Q: What does rev-vdW-DF2 give for KCu3S2 (C2/m, no. 12)?
A: The computed E_g (direct) is 0.53 eV.
When it is measured, the band gap is 1.46 eV (powder, UV-vis absorption).

Q: What does hybrid DFT (HSE06) give for zinc-blende BeS (F-43m)?
A: The computed E_g (direct) is 6.80 eV.